Simulation summary

[vdW-DF] BiCl3 in Pmmn: volume per atom = 29.9 Å³/atom [lab value: BiCl3 (Pna21): volume = 27.58 Å³/atom (diffraction)]
[MEAM (force field)] MnCr5 in Cmmm: volume per atom = 12.1 Å³/atom
[DFT-r2SCAN] CaAgAs in I41md: volume per atom = 23.4 Å³/atom [lab value: CaAgAs (P-62m): volume = 21.32 Å³/atom (diffraction)]
[DFT-PBEsol] Ruddlesden-Popper TiSr2O4: volume per atom = 13.4 Å³/atom [lab value: volume = 13.58 Å³/atom (diffraction)]
[PET-OMAD-S (machine-learned potential)] Ga3Al2N4P in R3m, -1.2% uniaxial strain along [0001]: volume per atom = 12.3 Å³/atom
[N12] AuRhZr in I4mm: volume per atom = 17.3 Å³/atom
[r2SCAN+D3(BJ)] MgAl2O4 spinel in Fd-3m, +1.5% uniaxial strain along [111]: volume per atom = 9.4 Å³/atom [lab value: unstrained MgAl2O4 (Fd-3m): volume = 9.42 Å³/atom (diffraction)]
[CHGNet 0.3.0 (machine-learned potential)] TiCoSi in Pnma: volume per atom = 13.1 Å³/atom
[DFT-PBEsol] Nb3Ta5 in P4/mmm: volume per atom = 17.6 Å³/atom
[PET-OMat-S (machine-learned potential)] Zn6S2SeTe3 in P3m1: volume per atom = 25.4 Å³/atom
[HISS] Ti3SbO2 in P-3m1, P = 9 GPa: volume per atom = 12.0 Å³/atom
[r2SCAN+SOC] HgCu8 in I4/mmm: volume per atom = 12.5 Å³/atom
[DFT-r2SCAN] SnNi2La2SiC2 in P4mm: volume per atom = 17.6 Å³/atom
[r2SCAN+rVV10] MoTaSnS6 in P3m1, P = 1.5 GPa: volume per atom = 19.4 Å³/atom
[SevenNet-0 (machine-learned potential)] Gd3S2F4 in I4/mmm: volume per atom = 16.3 Å³/atom
[DFT-PBEsol] Ni4VMg3 in R-3m, -1.6% [11-20] uniaxial strain: volume per atom = 13.0 Å³/atom
[DFT (LDA)] Cr3Fe in Pm-3n (remark: doubtful): volume per atom = 10.6 Å³/atom
[DFT-r2SCAN] Mg7HgS6Se2 in P3m1: volume per atom = 23.9 Å³/atom
[optB88-vdW] Cu2AgPSe4 in P-42m: volume per atom = 29.8 Å³/atom
[HISS] D019 AlTi3, ε_biax = +1.2% in the (10-10) plane: volume per atom = 16.5 Å³/atom [lab value: unstrained AlTi3 (P63/mmc): volume = 16.72 Å³/atom (300 K, diffraction)]
[DFT-r2SCAN] ZnLiRbTe2 in I-4m2: volume per atom = 29.8 Å³/atom
[r2SCAN+rVV10] C4H6O2S2 in P-1, at 4.5 GPa: volume per atom = 8.7 Å³/atom [lab value: C4H6O2S2 (P-1) at ambient pressure: volume = 10.92 Å³/atom (153 K, diffraction)]
[DFT-r2SCAN] ST12 Ge, ε_biax = -1.5% in the (100) plane: volume per atom = 20.3 Å³/atom [lab value: unstrained Ge (P43212): volume = 20.45 Å³/atom (diffraction)]
[DFT-PBEsol] AlMn3Ta2 in P4/mmm: volume per atom = 13.5 Å³/atom